DFT results

crystal  space group  case  method  remark  computed band gap Eg [eV]  experiment
tetragonal ZnTe  #136  -  DFT-HSE06  -  2.34  ZnTe (zincblende, F-43m): band gap = 2.3 eV
rhombohedral SnGeSb2Te5  #160  -  LDA+SOC  -  0.00  -
rhombohedral InGaZnO4  #160  uniaxially strained by -1% along [0001]  PBEsol0  -  3.67  unstrained InGaZnO4 (R-3m): band gap = 3.27 eV (powder, optical gap)
NaCl-type GaTe  -  -  DFT-HSE06  -  0.00  GaTe (monoclinic, C2/m): band gap = 1.7 eV
cubic ordered Mg0.75Zn0.25O  #215  -  DFT-HSE06  -  4.34  -
tetragonal Sn2CGe  #122  -  DFT-r2SCAN  doubtful: the gap is so narrow that the bands may be crossed or inverted  0.06  -
orthorhombic ordered AlAs0.75Sb0.25  #25  -  DD-r2SCANH  -  1.60  -
orthorhombic AgCNS  #58  -3% (001) biaxial strain  DFT-PBEsol  -  2.09  AgCNS (C2/c): band gap = 3.4 eV (powder, nanostructure, diffuse reflectance)
rhombohedral ordered Sn0.75Ge0.25O  #146  -  DFT-HSE06  -  2.64  -
monoclinic AlInS2Se  #9  -  DFT-PBEsol  -  1.78  -
monoclinic CrAu4  #12  -  HSEsol  -  0.00  -
CuAgZnSiSTe3  P1  -0.8% biaxial strain in the (001) plane  PBEsol0  doubtful: the k-points may have missed a band edge, or a crossing of bands  1.74  -